Computed values

r²SCAN gives TiBaP2 in Cmcm a net magnetic moment μ of 0.0 μ_B/atom.
r²SCAN gives Ti9N in P-3m1 a shear modulus μ of 53 GPa and a modulus of elasticity in tension of 140 GPa.
r2SCAN+rVV10 predicts that ZrSn2O6 in P21/c has a calculated smallest direct gap of 2.49 eV.
r²SCAN predicts that hexagonal TiB2 has a mean atomic volume of 9 Å³/atom. When it is measured, the volume is 8.59 Å³/atom (diffraction).
r²SCAN predicts that Hf2CuO5 in P1 has a net magnetic moment μ of 0.0 μ_B/atom.
r²SCAN predicts that Sn2GaCr2V3 in I4/m has a largest atom-resolved magnetic moment of 3.13 μB, a μ_0M_s of 0.16 T and an absolute value of the spin polarization at EF of 19 %.
r2SCAN+U gives In2NiGeO6 in P1 a crystal density of 6.63 g/cm3 and a decomposition energy ΔEd (compound minus competing phases) of 53 meV atom⁻¹.
r²SCAN predicts that Ta4Nb2MnFe6H3 in R32 has a crystal density of 10.93 g/cm3, a decomposition energy ΔEd (compound minus competing phases) of 110 meV atom⁻¹, an atomization energy per atom of 5.24 eV per atom and a N(EF) of 0.63 per eV per atom.